Benchmark for CsAlMo2O8 (P-3m1)

Lattice constant c. Experiment gives 8.037 Å. Calculations give 8.356 Å with HSE and 7.974 Å with GGA-PBEsol.

Volume. Measurements give 17.87 Å³/atom (diffraction). Calculations give 19.55 Å³/atom with SevenNet-l3i5 (machine-learned potential), 18.36 Å³/atom with LC-ωPBE, 18.64 Å³/atom with mBEEF, 18.04 Å³/atom with PET-MAD-S 1.6 (machine-learned potential), 18.65 Å³/atom with HSE, 18.14 Å³/atom with r2SCAN+U, 18.13 Å³/atom with r²SCAN, 17.92 Å³/atom with GGA-PBEsol, 19.25 Å³/atom with GGA-PBE and 17.56 Å³/atom with r2SCAN+rVV10.

Lattice constant a. Measurements give 5.551 Å (diffraction). Calculations give 5.561 Å with HSE and 5.58 Å with GGA-PBEsol.